Within HSE06+BSE, RbHS [R3m] (at 3 GPa) is found to have a lowest direct exciton binding energy of 0.699 eV, a lowest optically allowed excitonic transition energy of 3.870 eV and a n(589 nm) with excitonic effects of 1.970.
Ge2MoRu3 [P4/mmm, #123] was studied in PET-OMAD-S (machine-learned potential), where its wavenumber of the lowest-lying optical phonon at the Brillouin zone centre (negative if imaginary) equals 87.34 cm-1.
3R-S2W (under an applied pressure of 0.5 GPa) was studied in GFN1-xTB (tight binding) (remark: doubtful: it relaxed to a cell whose proportions differ from the given one's by over 8%), where its cell volume per atom equals 16.8 Å^3/atom. As measured, S2W (R3m) at ambient pressure has a volume of 17.74 Å³/atom (diffraction).
Within LDA (VWN), Fe3Si [Fm-3m] (-1.6% uniaxial strain along [001]) is found to have a magnetization M of 1.21 Bohr magnetons per atom. Measurements on unstrained Fe3Si (Fm-3m) find a saturation moment per atom of 1.2 μB (saturation magnetization).
Within DFT (r2SCAN), AuNa3S2 [R-3c, #167] is found to have an E_f of -1.07 eV atom⁻¹.
La5AgS8 [F-43m] was studied in hybrid DFT (HSE06), where its E_f equals -2.09 eV atom⁻¹.
Within DFT (r2SCAN), PtTi2V2 [I4/mmm, #139] is found to have a cell volume per atom of 14.8 Å^3/atom.
Within DFT (PBEsol), Au5Nb [Cmmm, #65] (uniaxial [001] strain of -2.4%, laterally clamped) is found to have a N(E) within ~0.2 eV of EF of 0.835 states/eV per atom, an E_strained − E_unstrained of 6.911 meV/atom and a uniaxial stress σ (positive in tension) of -5.642 GPa.
NbSiW [Pmmn, #59] was studied in DFT (PBEsol), where its bulk resistivity at room temperature equals 30.0 μΩ cm.
ordered Cd0.375Zn0.625S [P3m1, #156] (using the Mg3Zn5S8 cell parameters) was studied in r2SCANh, where its calculated bandgap energy equals 2.60 eV.
Within DFT (r2SCAN), Ru2VZn [P4/mmm, #123] (ε_[110] = -1.5%, uniaxial) (remark: without LO-TO splitting) is found to have a maximum zone-center phonon frequency (no LO-TO splitting) of 273 cm-1.
Within DFT (r2SCAN), CaRh2O6 [P-31m] is found to have a calculated bandgap energy of 0.00 eV.